Calculated properties

Q: What does DFT (LDA) give for the (001) α-cesium perrhenate surface (t_film = 11.0 Å)?
A: The calculated lowest direct band-gap energy E_dir is 4.170 eV.

Task: estimate the DFT-PBEsol result for the (001) surface plane of tantalum (Ta) [Im3̄m] (t_film = 11.5 Å).
Answer: density of electronic states g(E) within roughly 0.2 eV on either side of the Fermi level 1.048 states/eV per atom

Task: estimate the DFT (LDA) result for neutral V_{Sb} in BiSbSeTe₂ [P1̄] (30-atom simulation cell, with respect to the elemental phases) (remark: doubtful: it includes the strain energy of another functional's geometry).
Answer: formation energy E_f 2.64 eV

Task: estimate the HSE06@PBE result for chalcopyrite magnesium silicon arsenide.
Answer: calculated band gap E_g 1.80 eV
Experiment gives MgSiAs2 (I-42d) an optical gap of 1.83 eV (at an unstated temperature).

Q: What does SevenNet-0 (machine-learned potential) give for Cd₃Mg₃S₄Se₂ [P3m1]?
A: The E_f is -0.97 eV atom⁻¹.

Q: What does r²SCAN+rVV10 give for the (100) surface plane of lanthanum nickel borocarbide (LaNi₂B₂C) [I4/mmm] (t_film = 7.6 Å) (remark: doubtful: it includes the strain energy of another functional's geometry)?
A: The specific surface energy is 2.03 J/m2.

Task: estimate the DFT-PBEsol result for PbSiS3 [R3c].
Answer: E_f -0.44 eV atom⁻¹

Task: estimate the HSE06@PBE result for a sheet of Sb2Te3 [Pnma] (2 layers).
Answer: calculated band gap E_g 0.83 eV
Measurements on bulk Sb2Te3 (tetradymite, R-3m) find a band gap of 0.3 eV (298 K).

Task: estimate the PBEsol+D3(BJ) result for the (112̄0) AsGa₂N surface [P3m1] (t_film = 3.6 Å) (remark: doubtful: it includes the strain energy of another functional's geometry).
Answer: specific surface energy 0.67 J/m2

Task: estimate the DFT-PBE result for the (010) surface plane of titanium dioxide (TiO₂) [Pnma] (t_film = 3.8 Å).
Answer: average distance from each atom to its closest neighbor 1.820 Å, film thickness (nucleus to nucleus) 2.350 Å and smallest interatomic separation 1.815 Å

Q: What does DFT-r2SCAN give for C₄NbSi₃ [R3m]?
A: The cell length a is 3.139 Å, the c-axis length is 31.80 Å, the mass per unit volume is 4.133 g/cm³, the average distance from each atom to its closest neighbor is 1.919 Å and the smallest interatomic separation is 1.892 Å.

Task: estimate the DFT-PBEsol result for the (010) surface of CaCd2C3N6 [C2/m] (16.0 Å film).
Answer: CBM depth below vacuum 2.74 eV

Q: What does r²SCAN+rVV10 give for O₂SrZr [R3m] (remark: doubtful: it includes the strain energy of another functional's geometry)?
A: The E_f is -2.70 eV atom⁻¹.

Q: What does DFT-PBEsol give for the (11-20) surface of LaYO3 [P-3m1] (3.8 Å film)?
A: The CBM depth below vacuum is 1.53 eV.

Q: What does HSEsol give for Si6ON7 [Pm] (middle pair)?
A: The calculated widest gap in the density of states around E_F is 3.182 eV and the calculated occupied-unoccupied gap is 3.182 eV.

Q: What does PET-OMAD-S (machine-learned potential) give for tetragonal PbTiO3 [P4mm] (remark: doubtful: it relaxed to a cell whose proportions differ from the given one's by over 8%)?
A: The V/N is 12.6 Å^3/atom.
When it is measured, the volume is 12.67 Å³/atom (158 K, diffraction).